SevenNet-l3i5 (machine-learned potential) predicts that monoclinic LuInGa2O6 (Cm, #8) (remark: without LO-TO splitting) has a top zone-centre optical mode of 666 1/cm.
GGA-PBEsol gives Ga2AlAs3 (P3m1) (-0.75% biaxial strain in the (0001) plane) an electron effective mass m* of 0.05 mₑ.
GGA-PBE predicts that tetragonal ordered CuGa1.5Al1.5 (P-4m2, #115) has a density of states within about 0.2 eV of the Fermi energy of 0.329 states/eV per atom.
SCAN gives fcc In a cell volume per atom of 25.7 Å³/atom. In the lab, In (I4/mmm) shows a volume of 26.02 Å³/atom (diffraction).
r²SCAN predicts that tetragonal Ca2BiTaO6 (I4/m, #87) has an electron effective mass m* of 0.65 mₑ.
GGA-PBE gives monoclinic ordered Sc0.5In0.5N (C2/m, #12) a compression modulus of 178 GPa.
r²SCAN gives rhombohedral Ag2AlBZrO6 (R3m, #160) (remark: doubtful: it includes the strain energy of another functional's geometry) an enthalpy of formation of -2.16 eV atom⁻¹.
LDA predicts that a sheet of HfZrN2Br2 (+6% uniaxial strain in its plane, at right angles to a shortest lattice vector) has a calculated minimum vertical band gap of 2.079 eV.
PET-MAD-S 1.6+D3(BJ) (machine-learned potential) gives hexagonal K5AuPAs (P63mc, #186) an enthalpy of formation of -0.56 eV atom⁻¹.
r²SCAN predicts that rhombohedral ordered CdS0.5Te0.5 (R3m, #160) has an elastic constant C33 of 80.28 GPa, an elastic constant C44 of 12.64 GPa, a VRH Poisson's ratio of 0.341, a longitudinal wave velocity of the polycrystalline aggregate of 3.463 km s⁻¹, a S-wave velocity of the polycrystalline material of 1.699 km s⁻¹ and a Debye characteristic temperature from elastic data of 182.4 K.
PBE+D3(BJ) gives CdI2-type VTe2 a density of states within about 0.2 eV of the Fermi energy of 0.671 states/eV per atom, a ⟨vF⟩ of 3.225 10⁵ m/s, a spin polarization near the Fermi level of 4.02 %, a maximum atom-resolved spin moment of 0.770 Bohr magnetons, a direction-averaged ωp of 3.065 eV and an intraband plasma frequency ωp (E ∥ ab) of 3.488 eV.
HSE06@PBE gives trigonal ordered Mg0.5Cd0.5Te (P3m1, #156) a calculated minimum vertical band gap of 1.933 eV.
PET-MAD-S 1.6 (machine-learned potential) gives hexagonal Pd2Na (P63/mmc, #194) a compression modulus of 85 GPa.
GGA-PBEsol gives RuCoAl2 (P4/mmm) a cell volume per atom of 12.4 Å³/atom.
GGA-PBEsol gives hexagonal VTaC2 (P-6, #174) (+2.4% biaxial strain in the (11-20) plane, other dimensions held) (remark: doubtful: the average over energy may be far from the value at the Fermi level itself, and can even change the other way) a density of states within about 0.4 eV of the Fermi energy of 0.564 states/eV per atom.
r²SCAN gives trigonal ordered ZnS0.5Se0.5 (P3m1, #156) a lowest zone-center optical phonon frequency (negative if imaginary) of 46.87 1/cm.
SevenNet-l3i5+D3(BJ) (machine-learned potential) predicts that orthorhombic ZnSiO3 (Imm2, #44) has a compression modulus of 189 GPa. As measured, ZnSiO3 (ilmenite) has a bulk modulus of 216 GPa (K' assumed 4, static compression XRD).
LDA predicts that wurtzite ZnO (P63mc) (-2% uniaxial strain along [1-100]) has an a-axis length of 3.147 Å, a lattice constant c of 5.179 Å, a ρ_calc of 5.996 g/cm³, an average nearest-neighbor distance of 1.940 Å, a minimum first-shell coordination distance d_min of O of 1.940 Å and a first-shell O bond distance (max.) of 1.946 Å. In the lab, unstrained ZnO (wurtzite, P63mc) shows a = 3.249, c = 5.207 Å (298 K, natural zincite). In the lab, unstrained ZnO (zincite, P63mc) shows a density of 5.606 g/cm³.
AM05 predicts that trigonal RuIrCo (P3m1, #156) (+2% uniaxial strain along [11-20], other dimensions held) has a net magnetization of 0.00 Bohr magnetons per atom.
r²SCAN predicts that InGa2SbBi2 (P3m1) (+1.5% biaxial strain in the (0001) plane, other dimensions held) has a density of states within about 0.2 eV of the Fermi energy of 0.057 states/eV per atom, a strain-induced change in total energy of 4.450 meV per atom and an average in-plane stress (σxx + σyy)/2 (tensile > 0) of 1.458 GPa.
PW91 predicts that CsCl-type RbBr (Pm-3m, #221) (+1.5% uniaxial strain along [110]) has an electron effective mass m* of 0.32 mₑ.
GGA-PBE predicts that CdHgO2 (P4/mmm) (+2.4% biaxial strain in the (001) plane, other dimensions held) has a density of states within about 0.2 eV of the Fermi energy of 0.156 states/eV per atom, a ⟨vF⟩ of 3.504 10⁵ m/s, a strain-induced change in total energy of 11.14 meV per atom and an average in-plane stress (σxx + σyy)/2 (tensile > 0) of 5.066 GPa.
GGA-PBEsol predicts that rhombohedral Sc2ZnO4 (R3m, #160) has an enthalpy of formation of -2.93 eV atom⁻¹.
GGA-PBEsol gives cubic TiCo2Be (Fm-3m, #225) (+0.75% biaxial strain in the (110) plane) (remark: doubtful) a density of states within about 0.2 eV of the Fermi energy of 0.174 states/eV per atom.